DFT results

CsLi$_2$F$_3$ (#139) | GGA-PBEsol | mean atomic volume: 13.3 Å^3/atom
MoNi$_2$ (#63) | GGA-PBEsol (remark: without LO-TO splitting) | highest optical phonon frequency at Γ: 294 1/cm
CoIrGe$_2$Si$_2$ (#166) | PET-OMat-S (machine-learned potential) | K$_0$: 143 GPa
TaZr$_3$Ga$_2$ (#42) | MACE-MPA-0 (machine-learned potential) | Hill shear modulus: 42.77 GPa | VRH-averaged elastic modulus E: 113.2 GPa | ν$_{VRH}$: 0.323 | polycrystalline longitudinal elastic wave velocity v$_l$: 4.384 km s⁻¹ | v$_t$ (polycrystal): 2.241 km s⁻¹ | θ$_D$ from the mean sound velocity: 278.6 K
BeSiP$_2$ (#33) | r²SCAN (remark: without LO-TO splitting) | highest optical phonon frequency at Γ: 589 1/cm
Zr$_2$CuAs$_4$ (#115), biaxially strained by +1.5% in the (001) plane, cell otherwise fixed | r²SCAN | lowest q = 0 optical phonon frequency ν$_{opt}$ (minus sign if imaginary): 80.23 1/cm
K3H2F (Immm), at 3 GPa | SG4 | mean atomic volume: 18.6 Å^3/atom
MoNiAl$_2$ (#225), biaxially strained by +3% in the (001) plane, cell otherwise fixed | EAM (force field) (remark: without LO-TO splitting) | highest optical phonon frequency at Γ: 215 1/cm
TaNb$_2$P$_3$ (#109) | mBEEF | calculated bandgap: 0.00 eV
LaIrGeN (P4/nmm) | HSE | C$_{33}$: 330.1 GPa | C$_{44}$: 71.60 GPa | ν$_{VRH}$: 0.290 | polycrystalline longitudinal elastic wave velocity v$_l$: 5.163 km s⁻¹ | v$_t$ (polycrystal): 2.808 km s⁻¹ | θ$_D$ from the mean sound velocity: 360.5 K
MgNiP (#129) | optB86b-vdW | D(E) averaged from about 0.2 eV below to about 0.2 eV above E$_F$: 0.531 states/eV per atom
rhombohedral ZnB2GeO6 (R-3, no. 148) | B3LYP | calculated bandgap: 6.00 eV
VReP$_2$ (#164) | r²SCAN-L | D(E) averaged from about 0.2 eV below to about 0.2 eV above E$_F$: 0.556 states/eV per atom | ⟨v$_F$⟩: 3.912 10⁵ m/s
Ti3Pt (P63/mmc) | PET-OMat-S (machine-learned potential) (remark: without LO-TO splitting) | highest optical phonon frequency at Γ: 281 1/cm
BaIrNiGa (#160) | HSE | calculated bandgap: 0.00 eV
ScAlN2 (Pmc21), +0.75% uniaxial strain along [010] | GGA-PBEsol | strain energy per atom: 0.245 meV atom⁻¹
TiNb2Al (P42/mmc) | MACE-MPA-0 (machine-learned potential) | formation energy per atom: -0.22 eV per atom
Ta3Rh5 (Cmmm), +0.8% biaxial strain in the (001) plane | HSE | D(E) averaged from about 0.2 eV below to about 0.2 eV above E$_F$: 0.453 states/eV per atom | strain energy per atom: 1.642 meV atom⁻¹ | mean in-plane stress σ$_∥$ (positive = tensile): 2.200 GPa
NbSTe (#156), at the lattice parameters of VSTe | DFT-LDA | D(E) averaged from about 0.2 eV below to about 0.2 eV above E$_F$: 0.877 states/eV per atom
Ba$_2$CaWO$_6$ (#87) | WC | calculated bandgap: 2.88 eV; vs experiment: band gap = 3.6 eV (powder, diffuse reflectance)
Sr$_4$PtAu (#123) | PET-OMat-S (machine-learned potential) | K$_0$: 31 GPa
ordered LiNbSe$_{1.5}$S$_{0.5}$ (#156) | HSE | mean atomic volume: 17.3 Å^3/atom
Cd$_2$MgSe$_2$Te (#156) | GGA-PBEsol | formation energy per atom: -0.65 eV per atom
Cs2AuCl (Cmcm), +2.4% biaxial strain in the (001) plane | GGA-PBEsol | strain energy per atom: 3.226 meV atom⁻¹ | mean in-plane stress σ$_∥$ (positive = tensile): 0.523 GPa
Pt$_5$Sn (#189) | GGA-PBEsol | D(E) averaged from about 0.2 eV below to about 0.2 eV above E$_F$: 0.807 states/eV per atom | Hill shear modulus: 49.62 GPa | VRH-averaged elastic modulus E: 139.4 GPa | C$_{11}$: 335.7 GPa | C$_{12}$: 212.2 GPa | C$_{13}$: 194.9 GPa
CaZrN$_2$ (#166), (0001) in-plane biaxial strain of -0.5% | PET-OMat-S (machine-learned potential) | mean atomic volume: 13.3 Å^3/atom
Si$_7$C (#115), (110) in-plane biaxial strain of -0.8% | r²SCAN | mean atomic volume: 17.2 Å^3/atom
IrB (#129) | r²SCAN | mean atomic volume: 10.7 Å^3/atom
NaB$_2$NbO$_6$ (#148) | GW (G0W0@HSE06) | calculated bandgap: 5.93 eV
BaFeAsO$_6$ (#149) | MACE-MPA-0 (machine-learned potential) (remark: not the ground state) | lowest q = 0 optical phonon frequency ν$_{opt}$ (minus sign if imaginary): 83.89 1/cm
Fr4ZnP2 (R-3m) | rVV10 | mean atomic volume: 44.5 Å^3/atom
Ti$_2$N (#194) | SevenNet-0 (machine-learned potential) | K$_0$: 152 GPa